First-principles data

formula, symmetry, case, experiment, method, remark, result
tetragonal MnSnZn, P4/nmm, -, -, PBEsol, not the ground state, formation energy from the elements 0.02 eV/atom
B2 CoGa, Pm-3m, +3% biaxial strain in the (111) plane, -, HSE06, -, density of states within about 0.2 eV of the Fermi energy 0.292 states/eV per atom; mean Fermi speed 3.809 10⁵ m/s; total energy per atom referenced to zero strain 23.73 meV per atom; average in-plane stress (σxx + σyy)/2 (tensile > 0) 10.50 GPa
monoclinic AlBN2, Pm, (100) in-plane biaxial strain of +1.2%, -, r2SCAN+rVV10, -, lattice parameter along the a axis 3.124 Å; b-axis lattice constant 2.816 Å; c 4.477 Å; density 2.852 g cm⁻³; mean nearest-neighbour distance 1.533 Å; minimum distance from B to its nearest neighbors 1.368 Å
trigonal Cd5HgS6, P31m, -, -, r2SCAN, without LO-TO splitting, ω_max(Γ) 294 cm⁻¹
monoclinic ordered Mg0.5Zn0.5Se0.75Te0.25, C2, -, -, HSE06, -, calculated VBM–CBM gap 2.73 eV
monoclinic ordered CuGaSe1.5S0.5, C2, at 3 GPa, -, HSE06, without LO-TO splitting, ω_max(Γ) 355 cm⁻¹
tetragonal Mo2Rh3RuSi2, I4mm, -2.4% axial strain along [110] at fixed cross-section, -, r2SCAN, -, density of states within about 0.2 eV of the Fermi energy 0.424 states/eV per atom; total energy per atom referenced to zero strain 13.85 meV per atom; stress along the uniaxial loading direction (positive for tension) -14.31 GPa
tetragonal FH2K2Rb, I4/mmm, (001) in-plane biaxial strain of +1.5%, -, optB88-vdW, -, calculated VBM–CBM gap 3.80 eV
tetragonal As2Ga3P, I4/mmm, -, -, r2SCAN, -, density of states within about 0.2 eV of the Fermi energy 0.476 states/eV per atom
orthorhombic Al2BaO4, Ama2, (001) in-plane biaxial strain of -1%, unstrained Al2BaO4 (P6322): volume 14.82 Å³/atom (diffraction), SCAN+rVV10, -, mean atomic volume 14.5 Å³ per atom
orthorhombic Ag3In2La, Cmmm, -, -, optB88-vdW, -, calculated VBM–CBM gap 0.00 eV
Sc2SbTe, P4/mmm, -, -, PET-OMAD-S (machine-learned potential), -, mean atomic volume 24.4 Å³ per atom